First-principles data

Within rev-vdW-DF2, Tb3Fe5O12 (Ia-3d) is found to have a lattice parameter a of 12.358 Å. When it is measured, a = 12.436 Å (garnet, 298 K). filled skutterudite EuRu4Sb12 was studied in r²SCAN, where its lattice parameter a equals 9.341 Å. When EuRu4Sb12 (Im-3) is measured, a = 9.282 Å (X-ray diffraction). TaCl5 (C2/m, no. 12) was studied in LAK, where its lattice parameter a equals 18.317 Å, its length of lattice vector b equals 17.906 Å, its unit-cell parameter c equals 5.850 Å and its β equals 90.76 °. Within HSEsol, monoclinic Na3AlF6 is found to have a lattice parameter a of 5.350 Å, a length of lattice vector b of 5.566 Å, a unit-cell parameter c of 9.360 Å and a β of 124.66 °. Measurements on it find a = 5.414 Å (monoclinic alpha phase, 295 K, P21/n setting, diffraction, on the paper's own axes).